Simulation summary

chalcopyrite zinc germanium arsenide; r2SCAN meta-GGA; ΔH_f: -0.23 eV per atom; vs experimental value: formation enthalpy = -73.2 kJ/mol
orthorhombic WRuO4 (Cmmm); GGA-PBE; ΔH_f: -1.50 eV per atom
3C-silicon carbide; revPBE (remark: doubtful: it includes the strain energy of another functional's geometry); ΔH_f: -0.23 eV per atom; vs experimental value: formation enthalpy = -66.9 kJ/mol, or -0.347 eV/atom (3C, 300 K)
cubic sodium bismuthide; SevenNet-l3i5+D3(BJ) (machine-learned potential); ΔH_f: -0.42 eV per atom; vs experimental value: Na3Bi (P63/mmc): formation enthalpy = -180 kJ/mol (powder, experimental enthalpy quoted from thermochemical tables)
MgZn3S3Se (Pm); GGA-PBEsol; ΔH_f: -0.92 eV per atom
Bi3SbSeTe5 (Cm), sheet, 1 layer; rVV10; ΔH_f: -0.13 eV per atom
orthorhombic ordered Ta0.5Nb0.5N (Imm2); MACE-MPA-0 (machine-learned potential); ΔH_f: -1.09 eV per atom
2H-tantalum disulfide; GGA-PBEsol (remark: doubtful: it includes the strain energy of another functional's geometry); ΔH_f: -1.14 eV per atom; vs experimental value: formation enthalpy = -354 kJ/mol (powder, Kubaschewski's thermochemical tables)
rhombohedral ordered ZnS0.6Se0.4 (R3m); r²SCAN+D3(BJ)-ATM (remark: doubtful: it includes the strain energy of another functional's geometry); ΔH_f: -0.94 eV per atom
YInGa4Al2N8 (Cm); MACE-MPA-0 (machine-learned potential); ΔH_f: -0.75 eV per atom
orthorhombic Na3Pb2 (Cmmm); GGA-PBEsol (remark: doubtful: it includes the strain energy of another functional's geometry); ΔH_f: -0.12 eV per atom
Re2Mo2S3Se2Te3 (Cm); GGA-PBE (remark: doubtful: it includes the strain energy of another functional's geometry); ΔH_f: -0.29 eV per atom
triclinic ReWMo2P4As4 (P1); GGA-PBEsol; ΔH_f: -0.32 eV per atom
sphalerite-type cadmium selenide; DFT-LDA (remark: doubtful: it includes the strain energy of another functional's geometry); ΔH_f: -0.53 eV per atom; vs experimental value: CdSe (α (hexagonal), P63mc): formation enthalpy = -136 kJ/mol (298 K)
FeB-type HfSi (Pnma); WC (remark: doubtful: it includes the strain energy of another functional's geometry); ΔH_f: -0.87 eV per atom; vs experimental value: formation enthalpy = -34 kcal/mol (298 K, listed as formation energy)
TiPtSe4 (C2/m); PBE+D3(BJ); ΔH_f: -0.65 eV per atom
Cu6TeS2Se3 (P3m1); PBE+D3(BJ); ΔH_f: -0.07 eV per atom
orthorhombic cadmium indium selenide (Aem2); PW91; ΔH_f: -0.59 eV per atom
orthorhombic ordered GaP0.25Sb0.75 (Amm2); vdW-DF-cx; ΔH_f: -0.14 eV per atom
NbW2S3Se3 (Cm); r²SCAN+D3(BJ)-ATM (remark: doubtful: it includes the strain energy of another functional's geometry); ΔH_f: -0.91 eV per atom
orthorhombic In4AlGaP4As2 (C222); GGA-PBE; ΔH_f: -0.31 eV per atom
Sc3AlGa2N6 (C2/m); GGA-PBE; ΔH_f: -1.10 eV per atom
chalcopyrite BeSiAs2 (I-42d); PET-OMat-S (machine-learned potential); ΔH_f: -0.22 eV per atom
trigonal antimony triiodide; GGA-PBEsol (remark: doubtful: it includes the strain energy of another functional's geometry); ΔH_f: -0.59 eV per atom; vs experimental value: formation enthalpy = -100.4 kJ/mol (hexagonal, 298 K)
rock-salt ZrN (Fm-3m); GGA-PBE (remark: doubtful: it includes the strain energy of another functional's geometry); ΔH_f: -1.73 eV per atom; vs experimental value: formation enthalpy = -365.5 kJ/mol (298 K)
orthorhombic ordered InTe0.5Se0.5 (Pmn21); MACE-MPA-0+D3(BJ) (machine-learned potential); ΔH_f: -0.38 eV per atom
rhombohedral Cd2Hg5Te7 (R3m); GGA-PBE; ΔH_f: -0.29 eV per atom
CoPd3Ge2Si2 (Pm); GGA-PBEsol; ΔH_f: -0.49 eV per atom
rhombohedral ordered In0.5Ga0.5Se0.5Te0.5 (R3m); DFT-LDA; ΔH_f: -0.41 eV per atom
rock-salt sodium bromide (Fm-3m); SCAN (remark: doubtful: it includes the strain energy of another functional's geometry); ΔH_f: -1.89 eV per atom; vs experimental value: formation enthalpy = -361 kJ/mol (cubic, 298 K)
In2PAs (I-42d); DFT-LDA (remark: doubtful: it includes the strain energy of another functional's geometry); ΔH_f: -0.22 eV per atom
GeBi2Te4 (R-3m), sheet, 1 layer; SevenNet-l3i5 (machine-learned potential) (remark: doubtful: it includes the strain energy of another functional's geometry); ΔH_f: -0.20 eV per atom